DFT results

1. Cs2TcBr6 (Fm-3m), (110) surface, 3.7 Å film: GGA-PBEsol density of states within about 0.2 eV of the Fermi level 1.774 states/eV per atom
2. CNTa<sub>2</sub> (110) surface (Cmc2<sub>1</sub>), film 12.4 angstroms in thickness: WC (remark: doubtful: it includes the strain energy of another functional's geometry) surface energy 3.04 J/m²
3. AuPS<sub>2</sub>, neutral S on the P site in a sheet, supercell size: 32 atoms: MS0 (remark: doubtful) ionization potential 5.37 eV
4. AgIrAu10 (P-1): HSE06 hybrid DFT density of states within about 0.4 eV of the Fermi level 0.280 states/eV per atom
5. AsCoNdO (P4/nmm): HSE06 hybrid DFT computed band gap 0.00 eV [experimental value: band gap 0 eV (metallic, no gap)]
6. HfNb2WN4 (P-6m2), (11-20) surface, 7.4 Å film: r2SCAN+SOC density of states within about 0.2 eV of the Fermi level 0.383 states/eV per atom
7. AgPd<sub>2</sub>Zr (P4/mmm): GGA-PBEsol elastic constant C13 107.2 GPa, elastic constant C33 273.4 GPa, elastic constant C44 60.69 GPa, Poisson's ratio (Hill average) 0.355
8. ClSbSe (R-3m), free-standing 2D crystal, 1L: HSE12+SOC mean electron effective mass 0.20 electron masses
9. Mg3RhZn8 (Cm), neutral Zn vacancy (site 3 of 4), 36-atom cell: GGA-PBEsol (remark: doubtful: a label or description may not fit the structure that was computed) density of states within about 0.4 eV of the Fermi level 0.272 states/eV per atom
10. InGa2AlAs4 (Amm2), Be substituting for Al, 1 in 4: r2SCAN+D3(BJ) substitution energy 1.26 eV
11. CCe<sub>3</sub>In (R-3m), Hg at the In position, 1 out of 7: GGA-PBEsol density of states within about 0.4 eV of the Fermi level 3.085 states/eV per atom, spin polarisation near the Fermi level 30.22 %, net spin moment of the cell 9.717 μB, largest spin moment on one atom 0.368 μB
12. RbScIn2Cl6 (R3): GGA-PBEsol lattice constant a 7.598 Å, lattice constant c 18.94 Å
13. Ir<sub>8</sub>Pt (I4/mmm): r2SCAN+rVV10 density of states within about 0.2 eV of the Fermi level 0.981 states/eV per atom
14. AuLa<sub>3</sub>Zn<sub>2</sub> (110) surface (P4/mmm), film 10.5 angstroms in thickness: HSE06 hybrid DFT (remark: doubtful: it includes the strain energy of another functional's geometry) surface energy 0.82 J/m²
15. IO<sub>6</sub>RhSr (P312), neutral interstitial F, 27 atoms per supercell, pure elements as reference: r2SCAN+rVV10 (remark: doubtful: it includes the strain energy of another functional's geometry) formation energy -0.55 eV
16. ThAu2In (Fm-3m), (110) surface, 12.5 Å film: r2SCAN meta-GGA work function 3.97 eV
17. Mg2Zn3S5 (I-4m2), (100) surface, 3.9 Å film: HSE06 hybrid DFT ionization potential 7.08 eV
18. Co<sub>3</sub>FeSc<sub>2</sub>, (10-10) surface slab, approximately 8 Å thick, indexed in the unit cell of the ordered structure: GGA-PBEsol net magnetic moment 0.78 μB per atom
19. MoSiTi (001) surface (Pnma), film 16.1 angstroms in thickness: HSE06 hybrid DFT work function 4.41 eV
20. NO<sub>2</sub>SrTa (Ima2): HSE06 hybrid DFT computed band gap 1.80 eV [experimental value: NO2SrTa (perovskite, I4/mcm): band gap 2.2 eV]
21. Cr<sub>3</sub>Mn<sub>2</sub>RuV<sub>2</sub> (Pmmm): PBEsol+SOC (remark: doubtful) density of states within about 0.4 eV of the Fermi level 0.933 states/eV per atom, largest spin moment on one atom 2.267 μB, largest orbital moment on one atom, in size 0.024 μB
22. As<sub>2</sub>BaCdSr (100) surface (Cmc2<sub>1</sub>), film 9.0 angstroms in thickness: GGA-PBEsol ionization potential 3.70 eV
23. Al<sub>2</sub>Au<sub>8</sub>Mg (P-1), Si at the Al position, 1 out of 6: r2SCAN+SOC density of states within about 0.4 eV of the Fermi level 0.235 states/eV per atom
24. AsBiS<sub>3</sub> (001) surface (Pnma), film 6.5 angstroms in thickness: r2SCAN meta-GGA computed smallest direct gap 1.786 eV
25. YSc2S3 (P-3m1), (10-10) surface, 6.4 Å film: HSEsol+SOC work function 3.79 eV
26. CeS<sub>2</sub> (Fm-3m): SevenNet-0 (machine-learned potential) volume 23.6 Å³ per atom [experimental value: CeS2 (Pnma): volume 22.42 Å³/atom (diffraction)]
27. AlAs<sub>3</sub>Ga<sub>2</sub> (R3), Ge at the Al position (site 1 of 2), 1 out of 8: DD-PBE0 (remark: doubtful) net spin moment of the cell 1 μB
28. CoGe<sub>2</sub>NiTiZr (Pm): r2SCAN meta-GGA formation energy -0.67 eV per atom
29. C<sub>3</sub>GeSi<sub>8</sub> (Pmm2), neutral Si vacancy (site 2 of 5), 48 atoms per supercell, pure elements as reference: AM05 (remark: doubtful: it includes the strain energy of another functional's geometry) formation energy 0.94 eV
30. Al<sub>6</sub>CuNi<sub>4</sub>Rh (Amm2), neutral Cu on the Ni site (site 2 of 4), 24 atoms per supercell, pure elements as reference: r2SCAN-L (remark: doubtful: it includes the strain energy of another functional's geometry) formation energy 0.89 eV
31. In<sub>2</sub>PPt<sub>8</sub> (P4/mmm), neutral P on the Pt site (site 3 of 3), 33 atoms per supercell, pure elements as reference: mBEEF (remark: doubtful: it includes the strain energy of another functional's geometry) formation energy 1.66 eV
32. AlMgY (10-10) surface (P6<sub>3</sub>/mmc), film 4.4 angstroms in thickness: PET-OMAD-S (machine-learned potential) surface energy 1.31 J/m²